| Compound | Symmetry | Case | Theory | Average volume per atom [Å3/atom] | measured |
|---|---|---|---|---|---|
| VMo3 | Fm-3m | at 5 GPa | SevenNet-0 (machine-learned potential) | 15 | - |
| C10H15N3O8 | P1 | - | r2SCAN+D3(BJ) | 8 | volume 8.78 Å³/atom (291 K, diffraction) |
| lanthanum gallate | Imma | - | WC | 12 | LaGaO3 (Pnma): volume 11.74 Å³/atom (diffraction) |
| Ga5N2PSb2 | R3m | at 10 GPa | DFT (PBEsol) | 16 | - |
| In3Ga3P2Sb3As | P1 | - | DFT (r2SCAN) | 28 | - |
| carbon dioxide | P42/mnm | at 6 GPa | DFT-LDA | 10 | CO2 (Pa-3) at ambient pressure: volume 14.82 Å³/atom (150 K, diffraction) |
| niobium tetratelluride | P4/mcc | - | DFT (r2SCAN) | 30 | volume 27.67 Å³/atom (diffraction) |
| Sc5Ag4Al | P4/mmm | - | PET-OMat-S (machine-learned potential) | 20 | - |
| Bi2GeN | P63/mmc | - | DFT (PBEsol) | 21 | - |
| Ta2AgTe4 | P3m1 | - | rev-vdW-DF2 | 26 | - |
| Mn2Rh3Ge | P-3m1 | at 6 GPa | DFT (r2SCAN) | 13 | - |
| UIrGa5 | P4/mmm | +1.5% uniaxial strain along [100] | DFT (r2SCAN) | 18 | unstrained UIrGa5 (P4/mmm): volume 17.96 Å³/atom (diffraction) |
| Ga3B3N4As2 | Amm2 | - | rev-vdW-DF2 | 14 | - |
| Mo5Al2C2N | R-3m | - | DFT (PBEsol) | 12 | - |
| Zr2SnSe6 | P-31m | - | r2SCAN+D3(BJ) | 26 | - |
| RuCo2Ni2Si10 | R3m | +1.2% uniaxial strain along [0001] | DFT (r2SCAN) | 13 | - |